* Hf3W5N8 in Pmm2, on the lattice of Hf3Nb5N8: DFT-PBEsol average DOS within approximately ±0.4 eV of the Fermi level 0.293 states/eV per atom
* CoPtO2 delafossite, at 1.5 GPa: DFT-PBEsol unit cell dimension a 2.801 angstrom, unit cell dimension c 17.71 angstrom, mass per unit volume 11.84 g/cm3, ⟨d_NN⟩ 1.909 angstrom, shortest Co–neighbor distance in the first coordination shell 1.884 angstrom, d_max from Co to its first coordination shell 1.884 angstrom [observed: CoPtO2 (delafossite, R-3m) at ambient pressure: a = 2.82, c = 17.8 Å]
* hexagonal close-packed Al: DFT-PBEsol average DOS within approximately ±0.2 eV of the Fermi level 0.408 states/eV per atom, mean magnitude of the group velocity on the Fermi surface 14.94 10⁵ m/s
* HfTiS4 in P2/m, at 2 GPa: DFT-r2SCAN (remark: doubtful: the gap is so narrow that the bands may be crossed or inverted) calculated direct band gap 0.289 eV
* rhombohedral SnPbCl6 in #146: PBEsol+D3(BJ) calculated electronic band gap 2.56 eV
* cubic PdSi in #221, at 1.5 GPa: MACE-MPA-0 (machine-learned potential) (remark: without LO-TO splitting) highest-frequency Γ mode without LO–TO splitting 151 cm⁻¹
* Dion–Jacobson layered perovskite Nb2LaCsO7: SevenNet-l3i5 (machine-learned potential) ΔE_f -2.76 eV/atom
* rhombohedral ordered Sc0.6Al0.4N in #166: DFT-PBE conduction-band effective mass 0.32 m_0
* monoclinic PtTiS4 in #12: optB88-vdW calculated electronic band gap 0.23 eV
* hexagonal SiO2 in #180, -1% uniaxial strain along [11-20]: optB88-vdW calculated electronic band gap 6.20 eV [observed: unstrained SiO2 (phase not stated): band gap = 8.95 eV]
* monoclinic AlLuS3 in #12: DFT-PBE first-shell ⟨d⟩ at the S site 2.574 angstrom
* cubic HfPbO3: SevenNet-l3i5 (machine-learned potential) total-energy difference E − E_Imma 23.73 meV per atom
* rhombohedral TiPbY2O6 in #155: MACE-MPA-0+D3(BJ) (machine-learned potential) ΔE_f -2.85 eV/atom
* tetragonal Sn2Ba3 in #96, -0.5% uniaxial strain along [001]: DFT-r2SCAN unit cell dimension a 6.675 angstrom, unit cell dimension c 17.97 angstrom, mass per unit volume 5.386 g/cm3, ⟨d_NN⟩ 3.336 angstrom, shortest Ba–neighbor distance in the first coordination shell 3.538 angstrom, d_max from Ba to its first coordination shell 4.656 angstrom
* orthorhombic PbHgPt10Si2 in #47, -1% biaxial strain in the (100) plane: DFT-PBEsol d_max from Pt to its first coordination shell 2.924 angstrom, lattice strain perpendicular to the (100) planes 1.300 %
* tetragonal TaSbSe5 in #107: MACE-MPA-0 (machine-learned potential) cell volume per atom 47.3 Å3/atom